Computed values

r²SCAN predicts that B3 BeSe (+0.5% (001) biaxial strain) has a mean electronic relative permittivity of 5.563, a long-wavelength refractive index (mean over directions) of 2.359 and a birefringence (extraordinary less ordinary index) of -0.007. Experiment gives unstrained BeSe (F-43m) an electronic permittivity of 6.1.
r2SCAN+D4 gives Ba4AsSbBr2 in P2/m (remark: doubtful) a mean electronic relative permittivity of 5.550 and a long-wavelength refractive index (mean over directions) of 2.356.
r2SCAN+D3(BJ) gives α-Zn2V2O7 in C2/c, No. 15 (+0.75% shear deformation between [010] and [100]) a mean electronic relative permittivity of 4.149 and a long-wavelength refractive index (mean over directions) of 2.037.
EV93 predicts that anti-Ruddlesden–Popper Ca4Bi2O (+3% shear deformation between [100] and [001]) (remark: doubtful) has a mean electronic relative permittivity of 11.40 and a long-wavelength refractive index (mean over directions) of 3.377.